Simulation summary

We ran HSE06+D3 on S (Cmme) (under 8 GPa pressure) and found that its lattice constant a is 3.677 Å, its lattice constant b is 8.839 Å, its lattice constant c is 4.594 Å, its density is 2.852 g/cm³, its mean distance to the nearest neighbour is 1.847 Å and its shortest distance from S to its first shell of neighbours is 1.847 Å. As measured, S (Fddd) at ambient pressure has a density of 2.05 g/cm³ (293 K).
We ran DFT (r2SCAN) on MnCo (Pmma) ((001)-plane biaxial strain: +1%) and found that its lattice constant a is 3.930 Å, its lattice constant b is 2.437 Å, its lattice constant c is 4.262 Å, its density is 9.267 g/cm³, its mean distance to the nearest neighbour is 2.406 Å and its shortest distance from Co to its first shell of neighbours is 2.408 Å.
When Sc4HfTiIr6 (C2/m) ((100)-plane biaxial strain: -0.5%) is calculated with DFT (r2SCAN), the lattice constant a is 8.851 Å, the lattice constant b is 6.779 Å, the lattice constant c is 6.904 Å, the density is 13.18 g/cm³, the mean distance to the nearest neighbour is 2.733 Å and the shortest distance from Sc to its first shell of neighbours is 2.760 Å.
When Mo3RuCN (C2) is calculated with DFT (r2SCAN), the lattice constant a is 5.895 Å, the lattice constant b is 8.267 Å, the lattice constant c is 4.161 Å, the density is 9.586 g/cm³, the mean distance to the nearest neighbour is 2.092 Å and the mean distance from Mo to its 3 nearest neighbours is 2.100 Å.
We ran DFT (r2SCAN) on Si5C (P-6m2) ([1-100] axis strained uniaxially by -1%) and found that its lattice constant a is 3.552 Å, its lattice constant c is 18.11 Å, its density is 2.541 g/cm³, its mean distance to the nearest neighbour is 2.124 Å, its shortest distance from C to its first shell of neighbours is 1.925 Å and its longest distance from C to its first shell of neighbours is 2.141 Å.
When BaBi2O6 (P-31m) is calculated with hybrid DFT (HSE06), the lattice constant a is 5.576 Å, the lattice constant c is 5.786 Å, the density is 6.941 g/cm³, the mean distance to the nearest neighbour is 2.168 Å and the mean distance from O to its 2 nearest neighbours is 2.097 Å. In the lab, it shows a = 5.576, c = 5.789 Å (powder XRD).
We ran DFT (PBEsol) on CuVO3 (Cm) and found that its lattice constant a is 10.82 Å, its lattice constant b is 3.138 Å, its lattice constant c is 4.759 Å, its density is 3.611 g/cm³, its mean distance to the nearest neighbour is 1.734 Å and its β of the conventional cell is 112.4 °.
We ran DFT (r2SCAN) on Mn (R-3m) (-2% biaxial strain in the (0001) plane) and found that its lattice constant a is 2.408 Å, its lattice constant c is 18.16 Å, its density is 9.005 g/cm³, its mean distance to the nearest neighbour is 2.408 Å, its shortest distance from Mn to its first shell of neighbours is 2.408 Å and its longest distance from Mn to its first shell of neighbours is 2.450 Å. In experiments on unstrained Mn (α, A12, I-43m), the density is 7.43 g/cm³ (293 K).
When In3Al2P5 (R3m) is calculated with DFT (r2SCAN), the lattice constant a is 4.052 Å, the lattice constant c is 49.78 Å, the density is 3.894 g/cm³ and the mean distance to the nearest neighbour is 2.450 Å.
When cubic CoGe is calculated with DFT (r2SCAN), the lattice constant a is 4.580 Å, the density is 9.097 g/cm³ and the mean distance to the nearest neighbour is 2.354 Å. When CoGe (P213) is measured, a = 4.631 Å (cubic B20 (FeSi type), powder, earlier published value). When CoGe (Ni3Sn4 type, C2/m) is measured, the density is 8.24 g/cm³ (pycnometric).
We ran hybrid DFT (HSE06) on Cd3HgZn2Te6 (P3m1) and found that its lattice constant a is 4.539 Å, its lattice constant c is 22.33 Å, its density is 5.977 g/cm³ and its mean distance to the nearest neighbour is 2.751 Å.
We ran DFT (r2SCAN) on SrSnO3 (Imma) and found that its lattice constant a is 5.717 Å, its lattice constant b is 8.050 Å, its lattice constant c is 5.763 Å, its density is 6.368 g/cm³, its mean distance to the nearest neighbour is 2.145 Å and its shortest distance from Sr to its first shell of neighbours is 2.502 Å. Experiment gives SrSnO3 (perovskite, Pnma) a density of 6.434 g/cm³ (from unit-cell volume).
When MgLa2TiO6 (R-3) is calculated with hybrid DFT (HSE06), the lattice constant a is 5.579 Å, the lattice constant c is 13.43 Å, the density is 6.139 g/cm³ and the mean distance to the nearest neighbour is 2.047 Å.
When GeO2 (Pna21) is calculated with DFT (r2SCAN), the lattice constant a is 5.146 Å, the lattice constant b is 7.117 Å, the lattice constant c is 5.052 Å and the density is 3.756 g/cm³. Experiment gives GeO2 (phase not stated) a density of 4.25 g/cm³.
We ran DFT (r2SCAN) on LaIrIn2 (Cmcm) and found that its lattice constant a is 4.444 Å, its lattice constant b is 10.28 Å, its lattice constant c is 8.189 Å, its density is 9.955 g/cm³, its mean distance to the nearest neighbour is 2.840 Å and its mean distance from Ir to its 9 nearest neighbours is 2.914 Å.
When Ga3Al2N4P (Cm) ((010)-plane biaxial strain: +1%) is calculated with DFT (r2SCAN), the lattice constant a is 10.97 Å, the lattice constant b is 3.270 Å, the lattice constant c is 8.126 Å, the density is 4.622 g/cm³, the mean distance to the nearest neighbour is 1.978 Å and the shortest distance from P to its first shell of neighbours is 2.244 Å.
When Si4Ge3Sn (Cm) is calculated with DFT (PBEsol), the lattice constant a is 14.31 Å, the lattice constant b is 4.004 Å, the lattice constant c is 6.534 Å, the density is 3.999 g/cm³, the mean distance to the nearest neighbour is 2.402 Å and the β of the conventional cell is 95.32 °.
When Cs4BaSr3Bi4 (I-42m) is calculated with hybrid DFT (HSE06), the lattice constant a is 8.307 Å, the lattice constant c is 18.09 Å, the density is 4.703 g/cm³, the mean distance to the nearest neighbour is 3.578 Å, the shortest distance from Ba to its first shell of neighbours is 3.496 Å and the longest distance from Ba to its first shell of neighbours is 3.496 Å.
When In2GaAlN4 (P-42m) ((001)-plane biaxial strain: -1%) is calculated with DFT (r2SCAN), the lattice constant a is 4.644 Å, the lattice constant c is 4.817 Å, the density is 6.111 g/cm³, the mean distance to the nearest neighbour is 1.974 Å, the shortest distance from Al to its first shell of neighbours is 1.908 Å and the longest distance from Al to its first shell of neighbours is 1.908 Å.
When SrMg2Bi2 (I4/mmm) ((001)-plane biaxial strain: -1%) is calculated with hybrid DFT (HSE06), the lattice constant a is 4.516 Å, the lattice constant c is 14.97 Å, the density is 6.027 g/cm³, the mean distance to the nearest neighbour is 3.094 Å, the shortest distance from Sr to its first shell of neighbours is 3.693 Å and the longest distance from Sr to its first shell of neighbours is 3.693 Å.
We ran DFT (r2SCAN) on GaAlS2Se (Cm) ((100)-plane biaxial strain: +0.5%) and found that its lattice constant a is 12.42 Å, its lattice constant b is 3.771 Å, its lattice constant c is 5.505 Å, its density is 3.413 g/cm³, its mean distance to the nearest neighbour is 2.265 Å and its shortest distance from Ga to its first shell of neighbours is 2.210 Å.
We ran DFT (r2SCAN) on zircon-type LuVO4 (under 6 GPa pressure) and found that its lattice constant a is 6.920 Å, its lattice constant c is 6.158 Å, its density is 6.529 g/cm³ and its mean distance to the nearest neighbour is 1.780 Å. In experiments on LuVO4 (zircon type, I41/amd) at ambient pressure, a = 7.024, c = 6.232 Å. In experiments on LuVO4 (zircon-type, I41/amd), the density is 6.266 g/cm³ (single crystal, 296 K, X-ray density, single-crystal X-ray diffraction).
When BeAgVO4 (I-4) is calculated with DFT (r2SCAN), the lattice constant a is 4.881 Å, the lattice constant c is 7.596 Å, the density is 4.254 g/cm³ and the mean distance to the nearest neighbour is 1.744 Å.
When Mg2HgZn5Se8 (P3m1) (-1.5% uniaxial strain along [11-20]) is calculated with hybrid DFT (HSE06), the lattice constant a is 4.113 Å, the lattice constant c is 27.10 Å, the density is 5.106 g/cm³, the mean distance to the nearest neighbour is 2.495 Å, the shortest distance from Hg to its first shell of neighbours is 2.621 Å and the longest distance from Hg to its first shell of neighbours is 2.633 Å.
When TiV2Ru (F-43m) is calculated with DFT (r2SCAN), the lattice constant a is 6.046 Å, the density is 7.538 g/cm³, the mean distance to the nearest neighbour is 2.618 Å, the shortest distance from V to its first shell of neighbours is 2.618 Å and the longest distance from V to its first shell of neighbours is 2.618 Å.
When Cu2SiSe3 (Imm2) is calculated with DFT (r2SCAN), the lattice constant a is 3.888 Å, the lattice constant b is 11.55 Å, the lattice constant c is 5.535 Å, the density is 5.239 g/cm³ and the mean distance to the nearest neighbour is 2.327 Å. In the lab, Cu2SiSe3 (β, monoclinic, Cc) shows a density of 5.15 g/cm³.
We ran DFT (r2SCAN) on Ag3AuSe2 (R32) and found that its lattice constant a is 7.377 Å, its lattice constant c is 8.517 Å, its density is 8.421 g/cm³, its mean distance to the nearest neighbour is 2.641 Å and its mean distance from Se to its 7 nearest neighbours is 2.769 Å. In the lab, Ag3AuSe2 (fischesserite, I4132) shows a density of 9.05 g/cm³ (calculated from X-ray cell).
When AuGaTe2 (P1) is calculated with DFT (PBEsol), the lattice constant a is 4.345 Å, the lattice constant b is 7.289 Å, the lattice constant c is 8.121 Å, the density is 7.774 g/cm³, the mean distance to the nearest neighbour is 2.589 Å and the mean distance from Au to its 4 nearest neighbours is 2.675 Å.
We ran DFT (r2SCAN) on LaIn4AgS8 (R3m) and found that its lattice constant a is 7.789 Å, its lattice constant c is 19.50 Å, its density is 4.679 g/cm³ and its mean distance to the nearest neighbour is 2.559 Å.
When delta-AuSn is calculated with DFT (r2SCAN), the lattice constant a is 4.359 Å, the lattice constant c is 5.600 Å, the density is 11.38 g/cm³, the mean distance to the nearest neighbour is 2.840 Å and the shortest distance from Au to another atom is 2.800 Å. In experiments on it, a = 4.323, c = 5.523 Å (NiAs (B8) type, powder, X-ray diffraction) and the density is 11.74 g/cm³ (δ, NiAs type).
We ran DFT (r2SCAN) on Mg2PN3 (Cmc21) ((100)-plane biaxial strain: +2%) and found that its lattice constant a is 9.592 Å, its lattice constant b is 5.758 Å, its lattice constant c is 4.785 Å, its density is 3.056 g/cm³, its mean distance to the nearest neighbour is 1.781 Å and its shortest distance from N to its first shell of neighbours is 1.618 Å. When Mg2PN3 (Cmc21) is measured, a = 9.705 Å (powder X-ray diffraction, on the paper's own axes).
When Cu2ZnIn2Se5 (Cm) is calculated with DFT (r2SCAN), the lattice constant a is 21.27 Å, the lattice constant b is 4.104 Å, the lattice constant c is 5.763 Å, the density is 5.602 g/cm³, the mean distance to the nearest neighbour is 2.454 Å and the β of the conventional cell is 105.7 °.